{"formula": "Tm4Pr2Co2Sn", "sg": "Immm", "xc": "PBE", "lattice constant a [Å]": 9.360, "lattice constant b [Å]": 9.665, "lattice constant c [Å]": 10.12}
{"formula": "K3TaNb2O9", "sg": "Cmmm", "xc": "PBE", "remark": "doubtful: it includes the strain energy of another functional's geometry", "formation energy [eV per atom]": -2.56}
{"formula": "NiAs-type magnesium telluride", "sg": "P63/mmc", "experiment": "MgTe (P63mc): volume 32.42 Å³/atom (diffraction)", "xc": "MS2", "volume [Å³ per atom]": 25.9}
{"formula": "2H-tin(IV) sulfide", "case": "biaxially strained by -0.8% in the (0001) plane", "xc": "PET-OMat-S+D3(BJ) (machine-learned potential)", "energy relative to the unstrained cell [meV/atom]": 1.508, "mean in-plane stress, positive in tension [GPa]": -1.374}
{"formula": "Mo6PtSi", "sg": "Pm-3", "xc": "PET-OMAD-S (machine-learned potential)", "volume [Å³ per atom]": 14.8}
{"formula": "Hf3Si3N8", "sg": "R3", "xc": "vdW-DF-cx", "electron effective mass [electron masses]": 1.06}
{"formula": "Janus PtSSe", "sg": "P3m1", "case": "biaxially strained by +1.6% in the (0001) plane", "xc": "PBE", "computed band gap [eV]": 0.00}
{"formula": "InAlNSb", "sg": "P3m1", "xc": "r2SCAN", "density of states within about 0.2 eV of the Fermi level [states/eV per atom]": 0.206}
{"formula": "BaSrNI", "sg": "R3m", "xc": "HSE06@PBE", "computed smallest direct gap [eV]": 2.596}
{"formula": "SnGeSi4N8", "sg": "Pm", "case": "under uniaxial strain of +3% in the [001] direction", "xc": "PBEsol", "volume [Å³ per atom]": 11.8}
{"formula": "rutile GeO2", "sg": "P42/mnm", "case": "+3% biaxial strain in the (001) plane", "experiment": "unstrained GeO2 (P42/mnm): volume 9.22 Å³/atom (diffraction)", "xc": "r2SCAN", "volume [Å³ per atom]": 9.8}
{"formula": "MoHfCN", "sg": "I-4m2", "xc": "MS2", "computed band gap [eV]": 0.00}
{"formula": "SrPbZr2O6", "sg": "I-42m", "case": "(001) biaxial strain, ε_∥ = +3%, ε_⊥ = 0", "xc": "MACE-MPA-0 (machine-learned potential)", "energy relative to the unstrained cell [meV/atom]": 24.37, "mean in-plane stress, positive in tension [GPa]": 8.380}
{"formula": "Hf4ZrC2N3", "sg": "Imm2", "case": "biaxially strained by +1.5% in the (001) plane", "xc": "PBE", "density of states within about 0.2 eV of the Fermi level [states/eV per atom]": 0.247, "energy relative to the unstrained cell [meV/atom]": 8.940, "mean in-plane stress, positive in tension [GPa]": 7.840}
{"formula": "rock-salt NaF", "sg": "Fm-3m", "experiment": "volume 12.49 Å³/atom (341 K, diffraction)", "xc": "vdW-DF-cx", "volume [Å³ per atom]": 13.1}
{"formula": "ordered Nb0.5Ta0.5O2", "sg": "Cmmm", "case": "under an applied pressure of 2 GPa", "xc": "PBE", "volume [Å³ per atom]": 11.9}
{"formula": "Ga2Se2Te", "case": "two-dimensional (2D) nanosheet, using the Sb2Se2Te cell parameters", "xc": "LDA", "remark": "doubtful", "density of states within about 0.2 eV of the Fermi level [states/eV per atom]": 0.549}
{"formula": "WZrS2Te2", "sg": "Pm", "xc": "LDA", "volume [Å³ per atom]": 22.9}
{"formula": "ZnGaPS", "sg": "R3m", "case": "biaxially strained by -1% in the (0001) plane", "xc": "SevenNet-l3i5 (machine-learned potential)", "volume [Å³ per atom]": 20.3}
{"formula": "AgAl3", "sg": "P-6m2", "xc": "r2SCAN", "lowest optical phonon at the zone centre (negative if imaginary) [cm⁻¹]": 83.44}
{"formula": "ZrRuC", "sg": "P-62m", "case": "biaxially strained by -2.4% in the (11-20) plane", "xc": "PBEsol", "density of states within about 0.2 eV of the Fermi level [states/eV per atom]": 0.516}
{"formula": "CaZrPd4As2", "sg": "R-3m", "case": "under an applied pressure of 2 GPa", "xc": "PBEsol", "volume [Å³ per atom]": 17.0}
{"formula": "magnesium dichloride", "sg": "P42/mnm", "case": "biaxially strained by +1% in the (001) plane", "experiment": "unstrained MgCl2 (P-3m1): volume 22.68 Å³/atom (diffraction)", "xc": "PBE", "volume [Å³ per atom]": 22.8}
{"formula": "LuGaYN3", "sg": "Imm2", "case": "under an applied pressure of 9 GPa", "xc": "HSE06@PBE", "computed band gap [eV]": 2.20}